First-principles data

PET-OMat-S (machine-learned potential) run on La6RuTe5 (C2/m) finished: bulk modulus = 46 GPa
DFT-r2SCAN run on strontium calcium bismuth oxide (SrCa4Bi2O2) (Pmm2, no. 25) finished: bulk modulus = 53 GPa
optPBE-vdW run on Y2PoTe (P4/mmm) finished: bulk modulus = 57 GPa
PET-OMat-S (machine-learned potential) run on ScIrCoIn intermetallic (F-43m, no. 216) finished: bulk modulus = 153 GPa
MACE-MPA-0 (machine-learned potential) run on V15Co intermetallic (Cmmm, no. 65) finished: bulk modulus = 192 GPa [experiment: V0.9375Co0.0625 (alloy, Im-3m): bulk modulus 173 GPa (ultrasonic pulse-echo)]
SevenNet-l3i5 (machine-learned potential) run on Pr2Ni2ON3 (Fmmm, no. 69) (remark: doubtful: it relaxed to a cell whose proportions differ from the given one's by over 8%) finished: bulk modulus = 124 GPa
DFT-PBEsol run on WRu3 intermetallic (I4/mmm, no. 139) finished: bulk modulus = 338 GPa
PET-MAD-S 1.6 (machine-learned potential) run on La2Au2Cu3Pt intermetallic (Cm, no. 8) finished: bulk modulus = 87 GPa
MACE-MPA-0+D3(BJ) (machine-learned potential) run on Cu2Bi2O2SSe (P4mm, no. 99) finished: bulk modulus = 92 GPa
DFT-PBEsol run on CdHg4SeTe4 (Imm2) finished: bulk modulus = 43 GPa
MEAM (force field) run on FeCoNi3 intermetallic (I4mm, no. 107) finished: bulk modulus = 191 GPa
DFT-PBEsol run on Co2PdNi5 intermetallic (R3m, no. 160) finished: bulk modulus = 226 GPa
PET-OMat-S (machine-learned potential) run on Ti6RuFe (I4/mmm) finished: bulk modulus = 133 GPa
PET-OMat-S (machine-learned potential) run on ordered Al0.75Ga0.25P0.25As0.5Sb0.25 (P1, no. 1) finished: bulk modulus = 63 GPa
PET-OMAD-S (machine-learned potential) run on Sc6RuTeSe (P-6) finished: bulk modulus = 74 GPa
PET-OMAD-S (machine-learned potential) run on BaTiBi3 intermetallic (P63/mmc, no. 194) finished: bulk modulus = 45 GPa